DFT results

Ga3BP4 [No. 215]; PBEsol; empirically predicted hardness HV 9.775 GPa; isotropic aggregate VP 6.780 km/s; transverse wave speed cT in a polycrystalline solid 4.003 km/s; Debye temperature (elastic) 507.0 K
alpha-Sn [No. 227]; PBEsol; empirically predicted hardness HV 3.331 GPa; isotropic aggregate VP 3.555 km/s; transverse wave speed cT in a polycrystalline solid 1.977 km/s; Debye temperature (elastic) 200.5 K [observed: Debye temperature = 210 K (gray, calorimetric, low-temperature limit); Sn (I41/amd): longitudinal speed of sound = 3380 m/s (293 K), transverse speed of sound = 1.67 km/s (298 K); Sn (bct, I41/amd): Vickers hardness = 5 kgf/mm² (annealed)]
B4P3N [Cm]; GFN1-xTB (tight binding); empirically predicted hardness HV 20.89 GPa; isotropic aggregate VP 11.15 km/s; transverse wave speed cT in a polycrystalline solid 6.805 km/s; Debye temperature (elastic) 1024 K
Al4Sb3As [P-43m]; LDA; empirically predicted hardness HV 5.188 GPa; isotropic aggregate VP 4.992 km/s; transverse wave speed cT in a polycrystalline solid 2.844 km/s; Debye temperature (elastic) 314.6 K
InB3N4 [No. 215]; PET-OMat-S (machine-learned potential); empirically predicted hardness HV 18.05 GPa; isotropic aggregate VP 8.945 km/s; transverse wave speed cT in a polycrystalline solid 4.810 km/s; Debye temperature (elastic) 794.0 K
B4PN3 [No. 215]; GFN1-xTB (tight binding); empirically predicted hardness HV 36.34 GPa; isotropic aggregate VP 13.70 km/s; transverse wave speed cT in a polycrystalline solid 8.582 km/s; Debye temperature (elastic) 1445 K
GaAs; PET-OMAD-S (machine-learned potential); empirically predicted hardness HV 5.676 GPa; isotropic aggregate VP 4.639 km/s; transverse wave speed cT in a polycrystalline solid 2.666 km/s; Debye temperature (elastic) 311.3 K [observed: Vickers hardness = 7.5 GPa (sphalerite, 50 g load), longitudinal speed of sound = 5.15 km/s (acoustic velocity for backward Brillouin scattering), transverse speed of sound = 3.35 km/s (single crystal, 300 K, piezoelectrically active shear mode), Debye temperature = 344 K (cubic)]
GaSb; PBEsol; empirically predicted hardness HV 4.654 GPa; isotropic aggregate VP 4.080 km/s; transverse wave speed cT in a polycrystalline solid 2.353 km/s; Debye temperature (elastic) 254.5 K [observed: Vickers hardness = 3.9 GPa, longitudinal speed of sound = 4.26 km/s (298 K), transverse speed of sound = 2.52 km/s, Debye temperature = 270 K (sphalerite, at 80 K)]
cubic BAs [No. 216]; PET-OMAD-S (machine-learned potential); empirically predicted hardness HV 16.26 GPa; isotropic aggregate VP 7.289 km/s; transverse wave speed cT in a polycrystalline solid 4.543 km/s; Debye temperature (elastic) 623.8 K [observed: microindentation hardness = 19 GPa (sphalerite, approximate value), Debye temperature = 800 K (zincblende)]
B3P2N [Imm2]; GFN1-xTB (tight binding); empirically predicted hardness HV 25.56 GPa; isotropic aggregate VP 11.87 km/s; transverse wave speed cT in a polycrystalline solid 7.413 km/s; Debye temperature (elastic) 1139 K
In4P3Sb [No. 215]; GFN1-xTB (tight binding); empirically predicted hardness HV 2.358 GPa; isotropic aggregate VP 4.096 km/s; transverse wave speed cT in a polycrystalline solid 1.775 km/s; Debye temperature (elastic) 196.1 K
Ga4SbAs3 [P-43m]; PBEsol; empirically predicted hardness HV 5.786 GPa; isotropic aggregate VP 4.606 km/s; transverse wave speed cT in a polycrystalline solid 2.670 km/s; Debye temperature (elastic) 305.2 K
B4AsN3 [No. 215]; PBEsol; empirically predicted hardness HV 35.75 GPa; isotropic aggregate VP 11.63 km/s; transverse wave speed cT in a polycrystalline solid 7.395 km/s; Debye temperature (elastic) 1227 K
zinc-blende BN; GFN1-xTB (tight binding); empirically predicted hardness HV 54.27 GPa; isotropic aggregate VP 15.76 km/s; transverse wave speed cT in a polycrystalline solid 10.13 km/s; Debye temperature (elastic) 1835 K [observed: Knoop hardness = 45 GPa (cubic), longitudinal speed of sound = 16000 m/s (zinc blende, orientational average, inelastic X-ray scattering), transverse speed of sound = 11200 m/s (zinc blende, orientational average, inelastic X-ray scattering), Debye temperature = 1700 K (zincblende, derived from infrared spectrum, infrared spectroscopy)]